Computed values

When Rh substituting for Cu in Cu3Pt in Pm-3m (1 in 24) is calculated with PET-OMat-S (machine-learned potential), the energy of substitution is 0.63 eV.
We ran PBE on delta′-Ti2N in I41/amd and found that its DOS near E_F (about ±0.2 eV) is 0.442 states/eV per atom.
We ran PET-OMat-S (machine-learned potential) on zinc-site gallium in ordered Cd0.75Zn0.25S0.5Se0.5 in P3m1, #156 (sublattice concentration 1/4) and found that its energy of substitution is 0.74 eV.
When the Ga2NAs(11-20) surface in R3m, #160 (5.4 Å thick layer) is calculated with PBEsol, the calculated band-gap energy is 0.00 eV.
When a neutral interstitial hydrogen atom in AlIr intermetallic in R-3m, #166 (32 atoms per supercell) is calculated with BLYP, the DOS near E_F (about ±0.4 eV) is 0.501 states/eV per atom.
We ran PET-OMat-S+D3(BJ) (machine-learned potential) on Fe substituting for Ga (site 1 of 3) in InGa3Te4 in P3m1 (1 in 12) and found that its energy of substitution is 1.71 eV.
When Ti3VSi2Ge2 in Pmmm, #47 ((001) biaxial strain ε_∥ = -1.6%, ordered-cell indexing) is calculated with r2SCAN, the DOS near E_F (about ±0.4 eV) is 0.593 states/eV per atom.
When MgP2O6 in C2/m, #12 is calculated with LDA, the formation energy is -2.56 eV/atom.
When the barium strontium niobium oxide BaSr2Nb3O9 in P-3m1, #164 is calculated with MACE-MPA-0 (machine-learned potential), the G_H is 73.60 GPa, the Young's modulus E in the Hill approximation is 192.3 GPa, the maximum zone-centre vibrational frequency of the computational cell is 603.9 cm⁻¹, the ΔH_mix relative to SrNbO3 (Pm-3m) and BaNbO3 (Pm-3m) is 2.297 meV/atom, the Poisson's ratio ν_H in the Hill approximation is 0.306 and the speed of sound (longitudinal, polycrystalline) is 6.686 km s⁻¹.
When nitrogen-site carbon (site 2 of 2) in B3N2P in P3m1, #156 (sublattice concentration 1/8) is calculated with GFN1-xTB (tight binding), the DOS near E_F (about ±0.4 eV) is 0.047 states/eV per atom.
When Ga2Al4SbPAs4 in C222 is calculated with r2SCAN (remark: doubtful: it includes the strain energy of another functional's geometry), the ΔH_mix relative to GaAl2PAs2 (I-4m2) and GaAl2SbAs2 (I-4m2) is 4.057 meV/atom.
When CrAu4 intermetallic in I4/m, #87 is calculated with PBE, the DOS near E_F (about ±0.2 eV) is 0.493 states/eV per atom, the spin polarization around the Fermi energy is 28.01 % and the maximum atom-resolved spin moment is 3.595 Bohr magnetons. Experiment gives CrAu4 (I4/m) an ordered moment of 3.2 μB (Au4X structure, for Cr, literature magnetic measurement).
When a (110) slab of tungsten aluminum arsenide WAlAs in I4mm, #107 (11.6 Å thick layer) is calculated with optB88-vdW, the work function φ is 4.33 eV.
When tantalum-site titanium in vanadium tantalum carbide VTaC2 in R-3m, #166 (sublattice concentration 1/7) is calculated with LDA, the DOS near E_F (about ±0.4 eV) is 0.406 states/eV per atom.
When NiCuAl3 intermetallic in P3m1, #156 is calculated with SevenNet-l3i5 (machine-learned potential), the G_H is 47.57 GPa, the Young's modulus E in the Hill approximation is 126.8 GPa, the second-order elastic constant C11 is 191.5 GPa, the second-order elastic constant C12 is 101.0 GPa, the second-order elastic constant C13 is 80.18 GPa and the second-order elastic constant C33 is 232.3 GPa.
We ran r2SCAN on the niobium germanide NbGe2 in I4/mmm, #139 (remark: doubtful: it includes the strain energy of another functional's geometry) and found that its formation energy is -0.26 eV/atom. Experiment gives NbGe2 (P6222) a formation enthalpy of -20.8 kcal/mol (298 K).
When the (010) surface of Zn4S3Se in Cm (5.8 Å film) is calculated with PBEsol, the surface formation energy is 0.46 J m⁻².
We ran LDA on a two-dimensional (2D) nanosheet of BiSb3Te6 and found that its VBM depth below vacuum is 5.28 eV.
When the indium gallium oxide InGaO3 in Cm, #8 is calculated with PBE0@PBE, the calculated band-gap energy is 3.76 eV. When InGaO3 (β-Ga2O3 type, C2/m) is measured, the band gap is 3.3 eV (approximate).
When titanium-site scandium in titanium niobium germanide TiNbGe4 in C2, #5 (sublattice concentration 1/5) is calculated with r2SCAN (remark: doubtful: it includes the strain energy of another functional's geometry), the energy of substitution is -0.73 eV.
We ran PBEsol on Ta2W2Mo intermetallic in I4mm, #107 and found that its DOS near E_F (about ±0.2 eV) is 0.513 states/eV per atom.
We ran MACE-MPA-0 (machine-learned potential) on the Nb2V2CN3(100) surface in Imm2, #44 (7.2 Å thick layer) and found that its surface formation energy is 2.03 J m⁻².
We ran PET-MAD-S 1.6 (machine-learned potential) on tin-site thallium in ordered Sn0.125Ge0.625Si0.25 in P3m1, #156 (sublattice concentration 1/4) and found that its energy of substitution is 0.85 eV.
We ran PBE+D4 on the neutral sulfur self-interstitial in ordered Cd0.5Zn0.5S in P3m1, #156 (supercell size: 32 atoms, reference: pure elements) (remark: doubtful: it includes the strain energy of another functional's geometry) and found that its defect formation energy is 1.47 eV.